First-principles data

Crystal	Space group	Case	Theory	Remark	Theoretical E_gap [eV]	experimental value
monoclinic NbW₂Mo₂	Cm	+1.2% biaxial strain in the (001) plane	DFT-r2SCAN	-	0.00	-
tetragonal Sr₂BiNbO₆	P4/mmm	-	PW91	-	0.00	-
tetragonal Mn₆IrNiN₂	P4/mmm	at 2.5 GPa	DFT (LDA)	-	0.00	-
cubic Pd₃ZnO₄	Pm-3n	-	DFT (LDA)	-	0.00	-
SiO2	P6222	-	DFT-HSE06	-	7.34	SiO2 (amorphous, fused silica): band gap = 9.0 eV (298 K)
TiMoCN	Cm	-2.4% biaxial strain in the (001) plane	DFT-PBEsol	-	0.00	-
orthorhombic WMo₃Te₈	Pmm2	+2% biaxial strain in the (010) plane	DFT-PBE	-	0.64	-
orthorhombic WSnS₄	Imma	-2% biaxial strain in the (001) plane	DFT-r2SCAN	-	0.00	-
trigonal Ag₂Al₃	P-3m1	-4.5% uniaxial strain along [0001]	r2SCAN+D4	-	0.00	-
rhombohedral LaAlO3	R-3c	-	r2SCAN0	-	6.67	band gap = 5.6 eV (single crystal, optical measurement)
B2 CsCl	-	-	GW (G0W0 from PBE)	-	7.48	band gap = 8.2 eV
ScAg	Pm-3m	on the lattice of LaAg	PBEsol+U	-	0.00	-
orthorhombic TaTiSi₂	Pmmm	-	DFT-r2SCAN	-	0.00	-
tetragonal YSc₂InN₄	I-4m2	-	WC	-	0.72	-
monoclinic In₃AlP₄	Cm	on the lattice of Ga3AlP4	HSE06@PBE	-	1.92	In3AlP4 (alloy, P63mc): band gap = 2.05 eV (nanostructure, 300 K, cathodoluminescence)
monoclinic SnSSe	Cc	+0.8% uniaxial strain along [010]	PBE0	-	3.23	SnSSe (alloy, P-3m1): band gap = 1.59 eV (nanostructure, diffuse reflectance)
monoclinic Sn₄SSeTe₂	Pm	+1.6% biaxial strain in the (001) plane, other dimensions held	DFT-HSE06	-	0.97	-
Bi₃Sb₃SeS₂Te₆	-	sheet, -1.6% biaxial strain in its plane	PBE+D3(BJ)	-	0.99	-
Al3BN4	P3m1	-	SCAN	-	5.11	-
Al2GaP2As	P3m1	-	HSE06@PBE	-	1.89	-
FeSe	P4/nmm	+1.5% uniaxial strain along [110]	DFT-PBE	doubtful	0.00	-
monoclinic NiCuSe₂S₂	P2/m	+1.5% uniaxial strain along [001]	DFT-PBE	-	0.00	-
trigonal HfZrS₂Se₂	P3m1	+2.4% biaxial strain in the (0001) plane	DFT (LDA)	-	0.46	-
ZrSiO4	P-421m	-	PBE0@PBE	-	5.53	ZrSiO4 (amorphous): band gap = 6.0 eV
zincblende BP	-	-	GW (G0W0 from PBE)	-	1.92	band gap = 2.0 eV (adamantine, 300 K)
matlockite-type BaFBr	P4/nmm	-	PBE+D3	-	5.21	band gap = 8.3 eV (excitation spectrum threshold)
trigonal NbWMo	P3m1	-1% biaxial strain in the (0001) plane	DFT-PBEsol	-	0.00	-
tetragonal HfO₂	-	+1% biaxial strain in the (001) plane	WC	-	4.45	unstrained HfO2 (phase not stated): band gap = 5.8 eV (approximate value)
tetragonal SnGe₃	P-4m2	-	DFT-PBE	-	0.00	-
In4Al4As7Sb	Pm	-0.5% biaxial strain in the (001) plane	HSE06@PBE	-	0.92	-
rhombohedral InGa₂AlSb₄	R3m	-	PBE+D3	-	0.00	-
CoAl2	Cmmm	on the lattice of TiAl2	DFT-PBE	-	0.00	-